Sr2ZrPbO6 (Fm-3m) by MACE-MPA-0 (machine-learned potential) → G_VRH 65.93 GPa, Hill-averaged Young's modulus 170.7 GPa, single-crystal elastic constant C11 259.1 GPa, single-crystal elastic constant C12 78.17 GPa, single-crystal elastic constant C44 53.25 GPa, ν_H 0.294
Ni2Cu2Al (#139) by SevenNet-l3i5 (machine-learned potential) (remark: doubtful: it relaxed to a cell whose proportions differ from the given one's by over 8%) → G_VRH 44.49 GPa, Hill-averaged Young's modulus 121.7 GPa, single-crystal elastic constant C11 169.9 GPa, single-crystal elastic constant C12 155.6 GPa, single-crystal elastic constant C13 137.9 GPa, single-crystal elastic constant C33 177.6 GPa
Ba2YNi4O8 (Cmmm) by MACE-MPA-0 (machine-learned potential) → G_VRH 54.64 GPa, Hill-averaged Young's modulus 139.8 GPa
Hg3S2Se (#146) by PET-MAD-S 1.6+D3(BJ) (machine-learned potential) → G_VRH 12.03 GPa, Hill-averaged Young's modulus 33.57 GPa, single-crystal elastic constant C11 69.61 GPa, single-crystal elastic constant C12 47.27 GPa, single-crystal elastic constant C13 40.34 GPa, single-crystal elastic constant C33 84.45 GPa
alpha-titanium by GFN1-xTB (tight binding) → G_VRH 55.96 GPa, Hill-averaged Young's modulus 149.7 GPa, energy relative to the face-centred cubic (fcc) structure 12.30 meV/atom, ν_H 0.337, longitudinal wave velocity of the polycrystalline aggregate 7.238 km s⁻¹, polycrystalline transverse sound velocity 3.585 km s⁻¹ [experimental value: shear modulus = 44 GPa (alpha, hcp, commercially pure), Young's modulus = 105 GPa (α, commercially pure), Poisson's ratio = 0.32 (commercially pure), longitudinal speed of sound = 6.004 km/s (polycrystal, 298 K, ultrasonic), transverse speed of sound = 3092 m/s, or 3.092 km/s (hcp, polycrystal)]
FeCoB2 (#11) by MACE-MPA-0 (machine-learned potential) → G_VRH 149.9 GPa, Hill-averaged Young's modulus 378.9 GPa
cadmium pyrovanadate (#227) by DFT-PBEsol → G_VRH 90.34 GPa, Hill-averaged Young's modulus 233.7 GPa, single-crystal elastic constant C11 298.3 GPa, single-crystal elastic constant C12 133.8 GPa, single-crystal elastic constant C44 96.19 GPa
manganese metal (#229) by DFT-PBEsol (remark: doubtful) → G_VRH 55.77 GPa, Hill-averaged Young's modulus 155.4 GPa, ν_H 0.393 [experimental value: Mn (A12, I-43m): Poisson's ratio = 0.236; Mn (I-43m): Young's modulus = 191 GPa (293 K, annealed); Mn (α, cubic, I-43m): shear modulus = 78 GPa]
Al8Se5S3 (#156) by PET-OMat-S+D3(BJ) (machine-learned potential) → G_VRH 18.08 GPa, Hill-averaged Young's modulus 45.35 GPa, single-crystal elastic constant C11 96.33 GPa, single-crystal elastic constant C12 29.35 GPa, single-crystal elastic constant C13 9.65 GPa, single-crystal elastic constant C33 32.42 GPa
BaPbTi2O6 (#225) by DFT-PBEsol → G_VRH 107.6 GPa, Hill-averaged Young's modulus 270.4 GPa, single-crystal elastic constant C11 316.4 GPa, single-crystal elastic constant C12 119.9 GPa, single-crystal elastic constant C44 114.3 GPa
Fe2Au3 (#139) by EAM (force field) → G_VRH 43.00 GPa, Hill-averaged Young's modulus 118.4 GPa, single-crystal elastic constant C11 247.0 GPa, single-crystal elastic constant C12 118.4 GPa, single-crystal elastic constant C13 144.0 GPa, single-crystal elastic constant C33 161.9 GPa
Si2CO6 (#5) by DFT-PBEsol → G_VRH 62.79 GPa, Hill-averaged Young's modulus 149.7 GPa, ν_H 0.192, longitudinal wave velocity of the polycrystalline aggregate 7.492 km s⁻¹, polycrystalline transverse sound velocity 4.626 km s⁻¹
Li2PbNP (#123) by PET-OMAD-S (machine-learned potential) → G_VRH 31.06 GPa, Hill-averaged Young's modulus 80.23 GPa, single-crystal elastic constant C11 112.8 GPa, single-crystal elastic constant C12 51.87 GPa, single-crystal elastic constant C13 26.90 GPa, single-crystal elastic constant C33 139.8 GPa
2H-SnS2 (P-3m1) by PBE+D3 → G_VRH 22.32 GPa, Hill-averaged Young's modulus 55.42 GPa, energy relative to the Fd-3m phase -7.38 meV/atom
TaCrP8 (#5) by PET-OMat-S (machine-learned potential) → G_VRH 66.03 GPa, Hill-averaged Young's modulus 166.2 GPa
Mg2CdAsCl3 (#123) by PET-OMAD-S (machine-learned potential) → G_VRH 29.67 GPa, Hill-averaged Young's modulus 75.26 GPa, single-crystal elastic constant C11 96.92 GPa, single-crystal elastic constant C12 22.76 GPa, single-crystal elastic constant C13 33.96 GPa, single-crystal elastic constant C33 116.9 GPa